First-principles data

1. orthorhombic BaAgIn4 (space group Cmcm): DFT (r2SCAN) average volume per atom 27.2 Å^3/atom
2. NiGa2Al6 (space group P-62m): DFT (r2SCAN) bulk modulus B 88 GPa
3. monoclinic BiPd2F8 (space group C2/m): r²SCAN+rVV10 density of states at the Fermi level with spin-orbit coupling 0.11 per eV per atom
4. tetragonal Pb2SnCl6 (space group P4_2/mnm): r²SCAN+rVV10 theoretical minimum direct energy gap 2.75 eV, theoretical energy gap including spin-orbit interaction 2.19 eV
5. Y3InO (space group I4/mmm): DFT (r2SCAN) real relative permittivity (n² − k²) at 633 nm -4.2, imaginary permittivity ε″ at 633 nm 15
6. triclinic C8H18Cl4Si2 (space group P-1): r²SCAN+rVV10 electron effective mass m* 1.50 mₑ
7. orthorhombic Li2Ge2O5 (space group Ccc2): DFT (r2SCAN) average QTAIM charge of Li 0.90 e, average QTAIM charge of Ge 2.50 e, average QTAIM charge of O -1.36 e
8. Cu2AgGa8 (space group C2/m): DFT (r2SCAN) Cu 3d PDOS at EF (states/eV/Cu atom) 0.11, Ag 4d PDOS at EF (states/eV/Ag atom) 0.056, Ga 4s PDOS at EF (states/eV/Ga atom) 0.10, Ga 4p PDOS at EF (states/eV/Ga atom) 0.30
9. TiPd5Pt6 (space group Immm): DFT (r2SCAN) real relative permittivity (n² − k²) at 633 nm -18, imaginary permittivity ε″ at 633 nm 30
10. Tl2MnTi2S6 (space group C2/m): DFT (r2SCAN) formation energy relative to the convex hull 12 meV per atom, atomisation energy per atom 4.29 eV atom⁻¹, ρ 5.00 g/cm3, spin-orbit-corrected formation energy per atom -1.128 eV atom⁻¹
11. Pd8Si2S (space group C2/m): DFT (r2SCAN) average volume per atom 14.6 Å^3/atom
12. hexagonal DyCo3B2 (space group P6/mmm): DFT (r2SCAN) average volume per atom 10.7 Å^3/atom; vs experimental value: volume 11.02 Å³/atom (diffraction)
13. monoclinic Li2PbUSe4 (space group P2/m): DFT (r2SCAN) b-axis hole mass mh,b 0.74 mₑ, hole effective mass along [100] 20 mₑ
14. orthorhombic NaUO2Cl2 (space group Amm2): r²SCAN+U formation energy relative to the convex hull 32 meV per atom, ρ 4.24 g/cm3
15. K8Sb2Po (space group Immm): r²SCAN shifted to the HSE06 gap + SOC theoretical optical absorption onset relative to Eg 0.17 eV, direct absorption edge (α = 10 μm⁻¹) 2.07 eV, coefficient of direct absorption for 589 nm light 10 per μm, theoretical maximum power conversion efficiency of a 0.5 μm thick solar cell from direct absorption 25.7 %
16. tetragonal Ba3SrCa2Mo2O12 (space group P-4m2): DFT (r2SCAN) absolute value of the nuclear quadrupole coupling constant of calcium 0.188 MHz, highest Ca NQR frequency 0.038 MHz, molybdenum electric field gradient (Vzz) 0.43 ×10²¹ V/m², ηQ(Mo) 0.58, absolute value of the nuclear quadrupole coupling constant of molybdenum 0.226 MHz, highest Mo NQR frequency 0.064 MHz
17. ZrZnGaAl (space group Pmmm): DFT (r2SCAN) ΔEf -0.52 eV atom⁻¹
18. orthorhombic K3MoN3 (space group Cmcm): DFT (r2SCAN) elastic constant C11 92.8 GPa, elastic constant C12 22.7 GPa, elastic constant C13 31.2 GPa, elastic constant C22 94.9 GPa, elastic constant C23 39.7 GPa, elastic constant C33 103 GPa
19. monoclinic CeB4O6(OH)2Cl (space group Cc): r²SCAN+U Ce local moment 0.96 μ_B
20. monoclinic La4Ti5Si4O22 (space group C2/m): hybrid DFT (HSE06) max abs(m) in Ti atomic spheres 0.70 μ_B
21. Ti5Co4Ag (space group P4/mmm): DFT (r2SCAN) unscreened Drude ħω_p 3.53 eV, lowest principal unscreened plasma frequency 2.86 eV, lowest plasmon energy ħω_pl 14.69 eV, solar absorptance αs (opaque) 47 %, luminous transmittance of a 10 nm thick film 25 %, spectral width of the indefinite-permittivity range 0.00 eV
22. triclinic C18H18N4NiO6 (space group P-1): r²SCAN+rVV10 hydrostatic pressure coefficient of the energy gap -166 meV/GPa, theoretical band gap volume deformation potential 3.34 eV, theoretical logarithmic volume derivative of the minimum direct bandgap 2.97 eV, bulk modulus (K) 20.2 GPa
23. rhombohedral PrWN3 (space group R3c): r²SCAN shifted to the HSE06 gap (remark: 4f levels left out) theoretical optical absorption onset relative to Eg 0.22 eV, direct absorption edge (α = 10 μm⁻¹) 2.77 eV, coefficient of direct absorption for 589 nm light 0.00 per μm, theoretical maximum power conversion efficiency of a 0.5 μm thick solar cell from direct absorption 12.9 %
24. orthorhombic C8H5NO4 (space group Pna2_1): r²SCAN+rVV10 hole effective mass along [100] 16 mₑ, hole effective mass along the c axis 18 mₑ, b-axis hole mass mh,b 29 mₑ
25. rhombohedral LaPdCuAl (space group R3m): DFT (r2SCAN) spectral reflectance R(λ) at 450 nm 43 %, spectral reflectance R(λ) at 550 nm 49 %, spectral reflectance R(λ) at 633 nm 60 %, spectral reflectance R(λ) at 650 nm 61 %
26. monoclinic Y3NTe3 (space group P2_1/c): r²SCAN+rVV10 average volume per atom 28.1 Å^3/atom
27. C6H4CdN4S2 (space group P21/m): r²SCAN+rVV10 cadmium electric field gradient (Vzz) 6.03 ×10²¹ V/m², ηQ(Cd) 0.74, sulfur electric field gradient (Vzz) 20.7 ×10²¹ V/m², ηQ(S) 0.23, absolute value of the nuclear quadrupole coupling constant of sulfur 34.8 MHz, highest S NQR frequency 17.6 MHz
28. triclinic C5H8ClN5O6 (space group P-1): r²SCAN+rVV10 theoretical bandgap 2.89 eV
29. double perovskite Sr2CaUO6: hybrid DFT (HSE06) theoretical minimum direct energy gap 4.17 eV, theoretical energy gap including spin-orbit interaction 3.83 eV, theoretical minimum vertical band gap in the presence of SOC 3.85 eV
30. orthorhombic Mg3Au4Al4 (space group Immm): DFT (r2SCAN) aluminum electric field gradient (Vzz) -1.04 ×10²¹ V/m², ηQ(Al) 0.65, absolute value of the nuclear quadrupole coupling constant of aluminum 3.69 MHz, highest Al NQR frequency 1.04 MHz
31. orthorhombic Tl4IBr3 (space group Cmmm): r²SCAN+rVV10 hole effective mass along the c axis 0.33 mₑ, hole effective mass along [100] 0.37 mₑ, b-axis hole mass mh,b 0.56 mₑ
32. tetragonal Ca2Rh3IrSb4 (space group P-4m2): DFT (r2SCAN) electron occupation of the 4d subshell per rhodium atom 8.6, occupied Rh 4d band centre relative to EF -2.79 eV, electron occupation of the 5d subshell per iridium atom 8.3, occupied Ir 5d band centre relative to EF -2.97 eV, electron occupation of the 5s subshell per antimony atom 1.6, occupied Sb 5s band centre relative to EF -10.34 eV